formula	space group	system	experimental value	theory	remark	highest zone-center phonon [cm⁻¹]
Ti3MgC	Pm-3m, No. 221	keeping the Ti3AlC lattice	-	GGA-PBEsol	without LO-TO splitting	713
LaCoGa5	P4/mmm, No. 123	-	-	MACE-MPA-0 (machine-learned potential)	without LO-TO splitting	217
Sr3CaSe8	P2	-	-	GGA-PBEsol	without LO-TO splitting	231
Ga2Al2N3P	P3m1, No. 156	-	-	HSE12s	without LO-TO splitting	773
RuSi2	P4/mmm	-	-	r²SCAN	without LO-TO splitting	569
hexagonal gadolinium sesquioxide	P-3m1, No. 164	(10-10)-plane biaxial strain: -3.6%, cell clamped out of plane	unstrained Gd2O3 (Ia-3): highest zone-centre phonon 569 cm⁻¹ (powder, Raman)	HISS	without LO-TO splitting	538
Mg2Zn2S3Se	Pm	-	-	GGA-PBEsol	without LO-TO splitting	352
Y2CoPtB	P4/mmm, No. 123	+1.5% equibiaxial strain in (110)	-	MACE-MPA-0 (machine-learned potential)	without LO-TO splitting	640
stannite Ag2CdSnS4	-	-	-	r²SCAN	without LO-TO splitting	336
Ga4N3As	P3m1, No. 156	-	-	GGA-PBEsol	without LO-TO splitting	628
Ir2Si	I4/mmm, No. 139	keeping the Pt2Si lattice	-	HSE	without LO-TO splitting	347
HfMoTi2Si4	Pm, No. 6	-	-	PET-OMat-S (machine-learned potential)	without LO-TO splitting	442
RbTaSCl4	C2, No. 5	(010)-plane biaxial strain: +2%, cell clamped out of plane	-	GGA-PBEsol	without LO-TO splitting	464
BaIn2	Imma	+1.5% biaxial strain in the (001) plane	-	GGA-PBEsol	without LO-TO splitting	141
Sc2Ru4ZnGa	P4/mmm, No. 123	-	-	MACE-MPA-0 (machine-learned potential)	without LO-TO splitting	225
MgZn3S2Te2	C2	+1.6% uniaxial strain along [100], other dimensions held	-	r²SCAN	without LO-TO splitting	342